According to GGA-PBEsol, trigonal InAu₂LaO₄ (#164) has a theoretical smallest direct gap of 0.695 eV.
According to r²SCAN, Sn7S2Se2Te3 (R-3m) has a volume of 28.4 Å³ per atom.
At the SevenNet-l3i5 (machine-learned potential) level, trigonal GaB₃As₄ (#164) (remark: without LO-TO splitting) shows a highest zone-center phonon of 672 cm⁻¹.
According to HSE, monoclinic SnCuLaS₃ (#11) (remark: doubtful: this method may have relaxed the cell to another structure than the given one) has a theoretical band gap of 2.28 eV.
At the PET-OMAD-S (machine-learned potential) level, BaMgPd2Ag2 (P-3m1) shows a lowest optical phonon at the zone centre (negative if imaginary) of 41.62 cm⁻¹.
At the optPBE-vdW level, tetragonal CuNi₂Co (#123) (lattice fixed to that of CoPt₂Cu) (remark: without LO-TO splitting) shows a highest zone-center phonon of 180 cm⁻¹.
At the HSE06+D3(BJ) level, trigonal Pt₂HfS₂Se₄ (#156) shows a theoretical smallest direct gap of 1.521 eV.
At the PET-OMat-S (machine-learned potential) level, tetragonal CrHf₄ (#87) shows a lowest optical phonon at the zone centre (negative if imaginary) of 35.49 cm⁻¹.
According to SevenNet-l3i5+D3(BJ) (machine-learned potential), monoclinic MgCaBa₂C₄O₁₂ (#6) has a volume of 12.9 Å³ per atom.
According to r²SCAN, rhombohedral ordered Al₀.₂Ga₀.₈P₀.₈Sb₀.₂ (#160) has a formation energy of -0.45 eV per atom.
According to SG4, AgAlSSe (I212121) (remark: without LO-TO splitting) has a highest zone-center phonon of 425 cm⁻¹.
At the GW (G0W0@PBE) level, cubic Li₂KSb (#225) shows a theoretical band gap of 2.34 eV.
At the SevenNet-0+D3(BJ) (machine-learned potential) level, orthorhombic TiSiO₄ (#20) shows a volume of 20.7 Å³ per atom.
According to r2SCAN-L, tetragonal ordered Ge₀.₂₅Si₀.₇₅ (#115) has a theoretical band gap of 0.72 eV.
At the PET-MAD-S 1.6 (machine-learned potential) level, triclinic ordered Ta₀.₅Nb₀.₅AsP (#2) shows a shear modulus (Hill average) of 82.65 GPa, a Young's modulus (Hill average) of 204.0 GPa, a highest zone-centre vibration of the computed cell of 339.9 cm⁻¹, an energy of mixing from NbAsP and TaAsP in the C2/m structure of 1.195 meV/atom, a Poisson's ratio (Hill average) of 0.234 and a longitudinal speed of sound in a polycrystal of 5.511 km/s.
According to GGA-PBEsol, monoclinic ordered K₀.₅Na₀.₅MgGe₂O₅F (#12) (remark: without LO-TO splitting) has a highest zone-center phonon of 876 cm⁻¹.
At the TPSS level, tetragonal SnPb₂CaTe₄ (#123) (+2.4% (001) biaxial strain, out-of-plane dimension fixed) shows an energy relative to the unstrained cell of 12.25 meV/atom and a mean in-plane stress, positive in tension of 2.362 GPa.
At the SOGGA level, trigonal Ga₃CdSc₂ (#156) shows a density of states within about 0.2 eV of the Fermi level of 0.415 states/eV per atom.
According to WC, rhombohedral Sn₃N₄ (#166) has a theoretical band gap of 0.00 eV. Experiment gives Sn3N4 (Fd-3m) a band gap of 1.6 eV (powder, soft X-ray absorption and emission spectroscopy).
According to rSCAN, tetragonal Mg₃BN₃ (#123) has a theoretical band gap of 0.70 eV.
At the PET-OMAD-S (machine-learned potential) level, hexagonal NbS (#187) shows an elastic constant C44 of 117.1 GPa, a Poisson's ratio (Hill average) of 0.304, a longitudinal speed of sound in a polycrystal of 6.338 km/s, a transverse speed of sound in a polycrystal of 3.366 km/s and an elastic Debye temperature of 452.2 K.
At the HISS level, tetragonal Rh₂Ta₅ (#139) shows a density of states within about 0.2 eV of the Fermi level of 0.638 states/eV per atom.
According to r2SCAN+SOC, monoclinic ordered BaSn₀.₅Ge₀.₅ (#5) has a density of states within about 0.4 eV of the Fermi level of 0.399 states/eV per atom.
At the r²SCAN level, tetragonal Mn₃Nb₂Hf (#123) shows a formation energy of 0.00 eV per atom.
At the HISS level, Mg3Zn2Se5 (I-4m2) (+3% uniaxial strain along [110]) shows a theoretical smallest direct gap of 3.345 eV.
At the RPA@r2SCAN level, LaFBrI (R3m) shows a formation energy of -2.89 eV per atom.
At the HISS level, trigonal ordered TlGaS₁.₅Te₀.₅ (#156) (at p = 2 GPa) shows a theoretical band gap of 0.95 eV.
According to GGA-PBEsol, orthorhombic PdPtRuNb (#47) has a density of states within about 0.2 eV of the Fermi level of 0.683 states/eV per atom, a mean Fermi velocity of 3.552 10⁵ m/s, a shear modulus (Hill average) of 139.3 GPa, a Young's modulus (Hill average) of 357.1 GPa, a Poisson's ratio (Hill average) of 0.282 and a longitudinal speed of sound in a polycrystal of 5.741 km/s.
At the DD-r2SCANH level, AlN (uniaxial [0001] strain of +1%) shows a theoretical band gap of 6.54 eV. Measurements on unstrained AlN (2H, P63mc) find a band gap of 6.2 eV (300 K).
According to PET-MAD-S 1.6 (machine-learned potential), cubic ScAgCsFrCl₆ (#216) has a shear modulus (Hill average) of 14.90 GPa, a Young's modulus (Hill average) of 38.19 GPa, an elastic constant C11 of 51.88 GPa, an elastic constant C12 of 17.72 GPa, an elastic constant C44 of 13.60 GPa and a Poisson's ratio (Hill average) of 0.281.
At the rev-vdW-DF2 level, MgCdS2 (P1) shows a theoretical band gap of 1.85 eV.
At the r2SCAN+rVV10 level, Al3GaSi2O10 (Pnn2) shows a formation energy of -3.05 eV per atom.